Calculations on ZrIrAgAl in F-43m with mBEEF yield a density of states within about 0.2 eV of the Fermi level of 0.638 states/eV per atom and a mean Fermi velocity of 3.964 10⁵ m/s.
Calculations on Al2PSb in Pmc21 with DD-RSH-CAM yield a theoretical band gap of 1.4 eV.
With rVV10, we obtain for Re3Se4Te2 in P-3m1 a magnetic moment of 0.3 μB/atom.
Calculations on CdZn2STeSe in C2 with HLE17 yield an electron effective mass of 0.16 m_e.
With r2SCAN+rVV10, we obtain for Al6SbAs5 in Cm (remark: doubtful: it includes the strain energy of another functional's geometry) a formation energy of -0.2 eV/atom.
With hybrid DFT (HSE06), we obtain for cubic antiperovskite Ca3AuN (-2.4% uniaxial strain along [001]) a volume of 22 Å³/atom. As measured, unstrained Ca3AuN (Pm-3m) has a volume of 22.42 Å³/atom (diffraction).
With DFT (r2SCAN), we obtain for In2AlAs2P in Cm a formation energy of -0.5 eV/atom.
Calculations on the Co-Cu compound CoCu3 in C2/m with MACE-MPA-0 (machine-learned potential) yield a highest zone-centre vibration of the computed cell of 244.9 cm⁻¹.
With HISS, we obtain for the Ti-Rh-Pt compound Ti2RhPt in P4/mmm a volume of 15 Å³/atom.
With DFT (r2SCAN), we obtain for the silver copper titanium selenide Ag2Cu2TiSe4 in I-42m a hole mass (harmonic mean over directions) of 0.821 m_e.
Calculations on the Sc-Ti-Ni compound ScTiNi4 in F-43m with PET-OMat-S (machine-learned potential) yield a lowest optical phonon at the zone centre (negative if imaginary) of 78.49 cm⁻¹.
With hybrid DFT (HSE06), we obtain for Zr3NiCu2Al3 in P-62m a volume of 16 Å³/atom.
With DFT (PBEsol), we obtain for the cobalt telluride CoTe5 in P2/m a lattice constant a of 3.873 Å, a lattice constant b of 5.878 Å, a lattice constant c of 7.414 Å, a density of 7.067 g/cm³, a mean distance to the nearest neighbour of 2.756 Å and a β of the conventional cell of 104.0 °.
With DFT (r2SCAN), we obtain for SrP in C2/m a density of 3.138 g/cm³, a mean distance to the nearest neighbour of 2.739 Å, a lattice constant a of 15.34 Å, a lattice constant b of 4.488 Å, a lattice constant c of 7.456 Å and a β of the conventional cell of 102.1 °.
With DFT (PBEsol), we obtain for the cesium rubidium iridium sulfide Cs2RbIr3S6 in Cm a theoretical band gap of 1.2 eV.
With DFT (PBEsol), we obtain for the magnesium copper aluminum selenide Mg2CuAlSe4 in I-42m an elastic constant C13 of 49.79 GPa, an elastic constant C33 of 78.07 GPa, an elastic constant C44 of 24.91 GPa, a Poisson's ratio (Hill average) of 0.348, a longitudinal speed of sound in a polycrystal of 4.590 km/s and a transverse speed of sound in a polycrystal of 2.214 km/s.